Calculations on CV2 in P-3m1 (uniaxial strain ∥ [0001]: +3%) with GGA-PBEsol yield a calculated band gap of 0.0 eV. In experiments on unstrained VC0.5 (alloy, orthorhombic, Pbcn), the band gap is 0 eV (a metal, no gap).
Calculations on the Ba-Au compound BaAu in P63/mmc with HISS yield a calculated band gap of 0.0 eV.
Calculations on GaAl2N3 in P63mc with SCAN+rVV10 yield a calculated band gap of 3.7 eV. When GaAl2N3 (alloy, P63mc) is measured, the band gap is 4.87 eV (film, optical transmittance and reflectance).
With HSE12s, we obtain for SrZn2GaSi (strontium zinc gallium silicide) in I4mm (uniaxial strain ∥ [100]: +2.4%) a calculated band gap of 0.0 eV.
With HSEsol, we obtain for Cu2TlAlSeS3 in P1 a calculated band gap of 1.2 eV.
Calculations on Mg2Bi3As (magnesium bismuth arsenide) in C2 with r2SCAN meta-GGA yield a calculated band gap of 0.5 eV.
Calculations on the Ta-W-Ru compound Ta2W3Ru4 in P-3m1 with HSE06 hybrid DFT yield a calculated band gap of 0.0 eV.
With r2SCAN meta-GGA, we obtain for PtNi2Si4 (platinum nickel silicide) in R-3m (pressure: 6 GPa) a calculated band gap of 0.0 eV.
Calculations on BeZn3Se4 (beryllium zinc selenide) in P-4m2 with DD-RSH-CAM yield a calculated band gap of 3.4 eV.
With HISS, we obtain for 3R-copper gallium oxide a calculated band gap of 3.4 eV. As measured, it has a band gap of 2.55 eV (powder, optical absorption).
Calculations on Ca2HgF6 in Immm (+1.2% biaxial strain in the (001) plane) with HSE06 hybrid DFT yield a calculated band gap of 5.1 eV.
Calculations on CdMg2Se4Te2Zn3 in Cm with GW (G₀W₀@PBEsol) yield a calculated band gap of 1.5 eV.
Calculations on VSn2S5Se in P3m1 (on the lattice of ZrSn2S5Se) with HSE06+D3(BJ) yield a calculated band gap of 0.0 eV.
With r²SCANh, we obtain for K2AlF5 in P4/mmm a calculated band gap of 8.5 eV.
With HSE06 hybrid DFT, we obtain for Al2AsGa2P3 in P3m1 a calculated band gap of 1.9 eV.
With HSE06 hybrid DFT, we obtain for barium metatantalate in P-31m a calculated band gap of 5.4 eV. When BaTa2O6 (orthorhombic) is measured, the band gap is 4.1 eV.
Calculations on nickel monosilicide in Immm with HISS (remark: doubtful: it relaxed to a cell whose proportions differ from the given one's by over 8%) yield a calculated band gap of 0.0 eV. As measured, NiSi (Pnma) has a band gap of 0 eV (metallic, no gap).
With HSE06 hybrid DFT, we obtain for SrTa2O6 in P4/mmm a calculated band gap of 3.6 eV. Experimentally, SrTa2O6 (orthorhombic, Pnma) has a band gap of 4.4 eV.
Calculations on CInOY in R-3m with SG4 yield a calculated band gap of 0.5 eV.
Calculations on Ti3N (titanium nitride) in Cmmm with HSE06 hybrid DFT yield a calculated band gap of 0.0 eV.
Calculations on FeNiP (iron nickel phosphide) in P-62m with HSE06 hybrid DFT yield a calculated band gap of 0.0 eV.
Calculations on TiSnS4 (titanium tin sulfide) in P3m1 (under biaxial strain of -1% in the (0001) plane) with HISS yield a calculated band gap of 1.5 eV.
Calculations on Al3As3Ga2P2 in R3m (in the In2Al3P2As3 lattice) with HSE06 hybrid DFT yield a calculated band gap of 1.6 eV.
With r2SCAN meta-GGA, we obtain for the Ti-Ag-Cu compound TiAgCu2 in Fm-3m a calculated band gap of 0.0 eV.
Calculations on KNO3 in R3m with GW (G₀W₀@PBEsol) yield a calculated band gap of 7.1 eV.
With r²SCAN+D3(BJ), we obtain for SnGe in Cm a calculated band gap of 0.0 eV.
With HSE06 hybrid DFT, we obtain for Ga2AlAs3 (gallium aluminum arsenide) in I-4m2 (in the Ga2AlP3 lattice) a calculated band gap of 1.9 eV.
With optB88-vdW, we obtain for AsFe3Ni3Sb2 in P-6 (remark: not the ground state) a calculated band gap of 0.0 eV.
With HSE06 hybrid DFT, we obtain for the Sc-Zn-In compound Sc3ZnIn2 in P4/mmm a calculated band gap of 0.0 eV.
Calculations on Sc7AlN8 (scandium aluminum nitride) in I4/mmm with HSE06 hybrid DFT yield a calculated band gap of 1.1 eV.
Calculations on CaMg3Bi2N6 (calcium magnesium bismuth nitride) in P1 with WC yield a calculated band gap of 0.6 eV.
Calculations on indium monosulfide in R-3m with B1WC yield a calculated band gap of 1.6 eV. In the lab, InS (orthorhombic, Pnnm) shows a band gap of 1.9 eV.